Computed values

crystal	space group	case	theory	remark	result	measured
Y2ZnSi	P4/mmm, no. 123	on the lattice of La2ZnSi	GGA-PBEsol	doubtful	density of states within about 0.2 eV of the Fermi energy 0.571 states/eV per atom	-
CuPS3	P4_2/mnm, no. 136	at 2 GPa	HSE	-	unit-cell parameter a 5.208 Å; c 14.93 Å; density ρ 3.129 g/cm^3; avg. NN distance r_NN 2.076 Å; shortest center-to-vertex distance in the P coordination polyhedron 1.999 Å; maximum first-shell P–neighbour separation r_max 2.097 Å	CuPS3 (P42/mnm) at ambient pressure: a = 5.256, c = 15.066 Å (X-ray diffraction)
TiRuAl5	P4/mmm, no. 123	-1% biaxial strain in the (001) plane	rMS-RPBEl	-	atomic volume 16.1 Å³/atom	-
Sr4Ca4Mg3Ag	P1	at 1 GPa	r²SCAN	doubtful: the cells may differ in a second way, such as a distortion that only some of them made, so their differences needn't come from the stated change	density of states within about 0.4 eV of the Fermi energy 0.890 states/eV per atom	-
Sc5Ni4Ga	P4/mmm, no. 123	-	r²SCAN	doubtful	density of states within about 0.2 eV of the Fermi energy 0.607 states/eV per atom	-
SrCo3	R-3m, no. 166	-	HSE	-	atomic volume 20.7 Å³/atom	-
Sn2HfF8	C2/m, no. 12	-0.75% biaxial strain in the (001) plane	HSE	-	calculated min. direct gap 5.123 eV	-
NaLiZnSe2	P3m1	-	r²SCAN	-	E_form -1.18 eV atom⁻¹	-